At the PET-OMat-S (machine-learned potential) level, Ta2NbC3 (space group #139) shows a bulk modulus of 304 GPa. According to PET-OMat-S (machine-learned potential), FeCoB (space group #46) (-1.5% (001) biaxial strain) has an energy relative to the unstrained cell of 5.491 meV/atom and a mean in-plane stress, positive in tension of -6.627 GPa. At the PET-OMAD-S (machine-learned potential) level, Sc2YN3 (space group #12) shows a formation energy of -1.98 eV/atom. According to DFT (PBEsol), GaAlN2 (space group #156) (-3.6% biaxial strain parallel to (0001), zero out-of-plane strain) has a computed band gap of 2.87 eV. At the DFT (PBEsol) level, TaNbN2 (space group #187) shows a volume of 10.7 Å³/atom. When unstrained InF3 (R-3c) is measured, the volume is 15.19 Å³/atom (diffraction). According to DFT (r2SCAN), InF3 (indium trifluoride) (space group #221) (-2.4% (001) biaxial strain) has a volume of 17.0 Å³/atom. According to DFT (PBE), KRbAl2Ge2O8 (space group P3) (+3% biaxial strain in the (0001) plane, other dimensions held) has a mean distance to the nearest neighbour of 1.972 Å, a shortest distance from Al to its first shell of neighbours of 1.764 Å and a longest distance from Al to its first shell of neighbours of 1.789 Å. At the DFT (PBEsol) level, MgY4ScRh2 (space group #166) shows a density of states within about 0.2 eV of the Fermi level of 0.908 states/eV per atom. At the PBE0@PBE level, LiTl2InF6 (space group #225) shows a computed smallest direct gap of 6.021 eV. At the r²SCAN+D3(BJ) level, WMo3Se3Te5 (space group #6) (-1.5% (001) biaxial strain) shows a lattice constant a of 5.998 Å, a lattice constant b of 3.364 Å, a lattice constant c of 13.96 Å, a density of 7.936 g/cm³, a mean distance to the nearest neighbour of 2.645 Å and a shortest distance from Mo to its first shell of neighbours of 2.595 Å. According to DFT (PBEsol), SnSi2O6 (space group #5) (+1.8% [001]/[010] shear strain) has a mean distance to the nearest neighbour of 1.662 Å, a shortest distance from Si to its first shell of neighbours of 1.623 Å and a longest distance from Si to its first shell of neighbours of 1.639 Å. As measured, YRh (Pm-3m) has a = 3.41 Å (CsCl type, 298 K). At the DFT (PBEsol) level, B2 YRh shows a density of 8.236 g/cm³, a mean distance to the nearest neighbour of 2.929 Å, a lattice constant a of 3.382 Å and a mean distance from the Rh site to its 8 nearest neighbours of 2.929 Å. At the rev-vdW-DF2 level, Pt2SSeTe2 (space group #6) (+1% (001) biaxial strain) shows a lattice constant a of 5.029 Å, a lattice constant b of 3.941 Å, a lattice constant c of 6.707 Å, a density of 9.449 g/cm³, a mean distance to the nearest neighbour of 2.572 Å and a shortest distance from S to its first shell of neighbours of 2.481 Å. According to MACE-MPA-0 (machine-learned potential), CuPt-ordered GaAlAs2 (space group R3m) has a lowest optical phonon at the zone centre (negative if imaginary) of 70.57 cm⁻¹. According to DFT (PBE), Sn3GeSi2N8 (space group #6) (-0.75% [010] uniaxial strain) has an electron effective mass of 0.24 m_e. Measurements on unstrained CsAlO2 (Fd-3m) find a volume of 16.60 Å³/atom (diffraction). According to DFT (PBEsol), CsAlO2 (space group Fd-3m) (+2% biaxial strain in the (001) plane) has a volume of 17.0 Å³/atom. At the DFT (PBE) level, WMoO4 (space group #187) shows a computed band gap of 0.39 eV. At the DFT (PBE) level, Pt5InP (space group #123) shows a volume of 16.1 Å³/atom. At the DFT (PBE) level, Pt3PdGe4 (space group #6) shows a volume of 16.8 Å³/atom. At the SevenNet-l3i5 (machine-learned potential) level, LiAlSn2O6 (space group R3) (+1.2% biaxial strain in the (0001) plane) shows an energy relative to the unstrained cell of 3.179 meV/atom and a mean in-plane stress, positive in tension of 3.834 GPa. According to PBE+D3(BJ), TaPt3Se8 (space group #10) (+1.2% (100) biaxial strain) has a longest distance from Se to its first shell of neighbours of 2.616 Å and a strain normal to the (100) plane of -1.838 %. At the DFT (r2SCAN) level, BaSrHf2O6 (space group #123) (at a pressure of 9 GPa) shows a computed band gap of 4.34 eV. At the HSE06@PBE level, InBN2 (space group P3m1) shows a computed band gap of 1.28 eV. According to SevenNet-0 (machine-learned potential), Ti2C (dititanium carbide) (space group #227) has a formation energy of -0.72 eV/atom.